Calculated properties

- Rb2ClF (P4/mmm): GGA-PBEsol ρ 3.142 g/cm^3, mean NN distance 3.099 Å, average distance between Cl and its 6 nearest neighbours 3.099 Å, average distance between F and its 6 nearest neighbours 3.099 Å
- Mg2CaAs2 (P-3m1), ε_biax = -0.75% in the (0001) plane: HSE06@PBE computed direct band gap 2.516 eV
- wurtzite zinc(II) oxide, [0001] axis strained by +2.25%, remaining dimensions unchanged: MACE-MPA-0 (machine-learned potential) E_strain 3.896 meV atom⁻¹, uniaxial tensile stress (negative in compression) 4.426 GPa
- B2 rhodium aluminide: RPBE formation enthalpy -1.07 eV/atom; vs measured: formation enthalpy -212.7 kJ/mol (powder, direct synthesis calorimetry)
- face-centered cubic platinum, at 10 GPa: r²SCAN near-Fermi-level density of states (DOS, window half-width ≈ 0.2 eV) 1.673 states/eV per atom, mean Fermi velocity ⟨vF⟩ 4.481 10⁵ m/s
- WZrN (P3m1): r²SCAN near-Fermi-level density of states (DOS, window half-width ≈ 0.2 eV) 0.319 states/eV per atom, mean Fermi velocity ⟨vF⟩ 6.318 10⁵ m/s, G_Hill 121.7 GPa, E_VRH 313.4 GPa, stiffness matrix element C11 419.7 GPa, stiffness matrix element C12 107.3 GPa
- L12 Pd3La (Pm-3m), -3.6% biaxial strain in (001), no Poisson relaxation: r²SCAN (remark: without LO-TO splitting) highest phonon wavenumber at q = 0 (without LO–TO splitting) 182 cm-1
- alpha-elemental tin (Fd-3m), ε_biax = -1.5% in the (001) plane: GGA-PBE average volume per atom 36.3 Å^3/atom; vs measured: unstrained Sn (Fd-3m): volume 34.19 Å³/atom (diffraction)
- TaZrC2 (P4/nmm): GGA-PBEsol resistivity ρ at 300 K 22.5 μΩ·cm
- zinc blende indium(III) phosphide, ε_biax = -1% in the (111) plane: PW91 hole effective mass (harmonic mean over directions) 0.104 m0, E_strain 2.216 meV atom⁻¹, average in-plane stress (tensile positive) -1.352 GPa; vs measured: unstrained InP (F-43m): hole mass 0.6 m_e (300 K)
- wurtzite GaN (P63mc), -2.25% biaxial strain in the (0001) plane, other dimensions held: GGA-PBEsol E_strain 19.82 meV atom⁻¹
- TiHfCN (P3m1): PET-OMAD-S (machine-learned potential) stiffness matrix element C44 4.67 GPa, Poisson's ratio (Hill) 0.377; vs measured: TiHfCN (alloy, Fm-3m): Poisson's ratio 0.21 (sound velocity)
- RuIrAlCu (P3m1): GGA-PBEsol θD from the mean sound velocity 424.3 K
- B1 lead(II) selenide, -1.5% biaxial strain in (111), no Poisson relaxation: GGA-PBEsol E_strain 4.963 meV atom⁻¹, average in-plane stress (tensile positive) -1.780 GPa
- HfIr3 (Pm-3m): GGA-PBE (remark: without LO-TO splitting) highest phonon wavenumber at q = 0 (without LO–TO splitting) 170 cm-1
- hexagonal close-packed ruthenium metal: GFN1-xTB (tight binding) (remark: without LO-TO splitting) highest phonon wavenumber at q = 0 (without LO–TO splitting) 200 cm-1
- cubic gallium(III) phosphide, ε_biax = -2% in the (111) plane: GW (G0W0 from PBEsol) computed energy gap 1.89 eV; vs measured: unstrained GaP (zinc blende, F-43m): band gap 2.26 eV (indirect)
- TaSiC2 (R3m): GGA-PBEsol average volume per atom 12.1 Å^3/atom
- sphalerite (zinc(II) sulfide), ε_biax = +2.4% in the (001) plane: Stillinger-Weber (force field) E_strain 5.802 meV atom⁻¹, average in-plane stress (tensile positive) 2.020 GPa
- Ga2RhLi (Fm-3m): GGA-PBEsol (remark: without LO-TO splitting) highest phonon wavenumber at q = 0 (without LO–TO splitting) 396 cm-1
- HfNbSi2 (P4/mmm): GGA-PBEsol stiffness matrix element C13 40.62 GPa, stiffness matrix element C33 343.3 GPa, stiffness matrix element C44 22.40 GPa, Drude ħω_p (rms average over x, y and z) 4.410 eV, free-carrier plasma energy in the ab plane 4.246 eV, unscreened plasma frequency along c 4.721 eV
- ordered Ta1.5Nb0.5C (P3m1): HSE03 computed energy gap 0.00 eV
- wurtzite cadmium(II) telluride: r²SCAN average volume per atom 35.3 Å^3/atom; vs measured: CdTe (F-43m): volume 34.01 Å³/atom (diffraction)
- α-sodium cobalt oxide, ε_biax = +1% in the (0001) plane: mBJ computed energy gap 3.93 eV
- SiC (P63/mmc): GFN1-xTB (tight binding) average volume per atom 9.6 Å^3/atom; vs measured: SiC (R3m): volume 10.33 Å³/atom (diffraction)
- w-aluminium nitride, -1.2% axial strain in the [1-100] direction: GGA-PBEsol average lateral strain 0.310 %
- zinc-blende SiGe (F-43m), -0.5% biaxial strain in the (001) plane: GFN1-xTB (tight binding) hole effective mass (harmonic mean over directions) 0.211 m0, E_strain 0.423 meV atom⁻¹, average in-plane stress (tensile positive) -0.584 GPa
- rock salt calcia, ε_biax = +3.6% in the (001) plane: GGA-PBE computed direct band gap 4.035 eV; vs measured: unstrained CaO (NaCl type, Fm-3m): smallest direct gap 6.88 eV (single crystal, 2 K, direct gap at X point)
- hcp magnesium metal: PW91 (ρλ)_ab 9.784 10⁻¹⁶ Ω m², ρ × λ parallel to the c axis 8.797 10⁻¹⁶ Ω m²
- VLu2PO8 (I-4m2): GGA-PBEsol electron effective mass 1.74 m0
- PbZnSe2 (P-4m2): GGA-PBEsol frequency of the lowest Γ-point optical mode (negative values denote imaginary frequencies) 36.35 cm-1
- WNbGeSi3 (P4mm): PET-OMat-S (machine-learned potential) stiffness matrix element C44 149.4 GPa, Poisson's ratio (Hill) 0.209, longitudinal sound velocity vl (polycrystalline) 6.512 km s⁻¹, transverse acoustic velocity vT in polycrystalline form 3.948 km s⁻¹, θD from the mean sound velocity 531.0 K